Sn3Ge4C [P-43m, cubic]
functional: PBE
remark: doubtful: it includes the strain energy of another functional's geometry
ΔE_f: 0.42 eV/atom

B1 LuN (001), 14.1 Å film
functional: PBEsol
average distance from each atom to its closest neighbor: 2.294 angstrom
height difference between the highest and lowest nuclei in the film: 11.62 angstrom
shortest interatomic distance: 2.266 angstrom

α-GaGeTe
functional: PBE+D3(BJ)
unit cell dimension a: 4.070 angstrom
c: 34.60 angstrom
ρ_calc: 5.418 g/cm³
average distance from each atom to its closest neighbor: 2.521 angstrom
average interlayer distance d: 11.53 angstrom
experimental value: a = 4.048, c = 34.734 Å (alpha, trigonal layered, 300 K, powder XRD), density = 5.46 g/cm³ (rhombohedral, calculated from lattice parameters, X-ray)

MoSTe [R3m], sheet, 1 layer
functional: r²SCAN+D3(BJ)
theoretical band-gap energy: 1.13 eV

SnHf3O8 (tin hafnium oxide) [Immm, orthorhombic], (001)-oriented surface, 6.8 Å film
functional: PBEsol
average distance from each atom to its closest neighbor: 1.979 angstrom
height difference between the highest and lowest nuclei in the film: 6.367 angstrom
shortest interatomic distance: 1.912 angstrom

Ag-Cu-Ni-Sn compound AgCuNiSn [Pm, monoclinic], indium substitutional on silver (next to 2 Ag, 2 Cu, 4 Ni and 4 Sn), 25% In
functional: PBEsol
unit cell dimension a: 5.284 angstrom
cell length b: 4.230 angstrom
c: 5.491 angstrom
average distance from the dopant site to its 12 nearest neighbors: 2.859 angstrom
change in average atomic volume: 3.459 %

HfNbCN [R3m, rhombohedral], bismuth substitutional on niobium, 1 in 7
functional: r2SCAN
density of states N(E) averaged over approximately E_F ± 0.4 eV: 0.284 states/eV per atom

zincblende CdS, neutral hydrogen interstitial, 32-atom cell, S-rich
functional: AM05
defect formation energy: 1.91 eV

Fe-Ni compound Fe5Ni [R-3m, rhombohedral], (11-20)-oriented surface, 5.8 Å film
functional: PBE
magnetic moment per atom: 2.48 μB per atom

Al-Ir compound Al2Ir [P4/mmm, tetragonal], nickel substitutional on iridium, 1 in 8
functional: PBEsol
remark: doubtful: it includes the strain energy of another functional's geometry
substitutional energy: 0.79 eV

Pd-Ni compound Pd3Ni [C2/c, monoclinic], (001)-oriented surface, 4.4 Å film
functional: vdW-DF-cx
density of states N(E) averaged over approximately E_F ± 0.2 eV: 1.693 states/eV per atom
spin polarization around the Fermi energy: -66.71 %
maximum local spin moment: 0.998 μ_B

pyrite-type MgTe2 [Pa-3], (111) surface, 12.3 Å film
functional: PBE
electron affinity (EA): 4.85 eV